DFT results

Crystal; Symmetry; Case; Functional; Result; lab value
ordered Sn₀.₅Si₁.₅GeC; Pmm2; +3% equibiaxial strain in (001); rev-vdW-DF2; density of states within about 0.2 eV of the Fermi level 0.235 states/eV per atom; -
barium manganite; R3m; +4.5% equibiaxial strain in (0001); PET-OMat-S (machine-learned potential); "energy relative to the unstrained cell 35.65 meV/atom; mean in-plane stress, positive in tension 8.462 GPa"; -
ordered MoS₀.₅Se₁.₅; P3m1; +2.4% [0001] uniaxial strain; DFT-LDA; mean electron mass 0.68 m_e; -
Mn4SeTe3; Pmm2; +1.8% shear strain between [100] and [001]; vdW-DF-cx; net moment 0.00 μB/atom; -
Y2ScGaN4; R3m; -; DFT (PBEsol); mean electron mass 0.29 m_e; -
IrO2; P42/mnm; +1% biaxial strain in the (110) plane; MACE-MPA-0 (machine-learned potential); volume 11.3 Å³/atom; unstrained IrO2 (P42/mnm): volume 10.68 Å³/atom (diffraction)
N₄RuZr₃; P-6m2; -; PET-OMAD-S (machine-learned potential); volume 11.2 Å³/atom; -
lonsdaleite (carbon); -; -; GFN1-xTB (tight binding); mean electron mass 0.51 m_e; C (diamond, Fd-3m): electron mass 0.386 m_e (single crystal, conductivity, time-resolved cyclotron resonance)
MnCo2; P-3m1; -1% uniaxial strain along [1-100]; DFT-LDA; "density of states within about 0.2 eV of the Fermi level 1.548 states/eV per atom; mean Fermi velocity 2.862 10⁵ m/s; energy relative to the unstrained cell 1.316 meV/atom; uniaxial stress, positive in tension -4.649 GPa"; -
Br₄CuIn; P3m1; -; optB88-vdW; calculated band gap 0.00 eV; -
ordered W₀.₄Mo₀.₆; C2/m; -1% [001] uniaxial strain; DFT (PBE); volume 15.8 Å³/atom; -
GePt₂; P6₃/mmc; in the Ni₂Ge lattice; DFT (PBE); density of states within about 0.2 eV of the Fermi level 0.432 states/eV per atom; -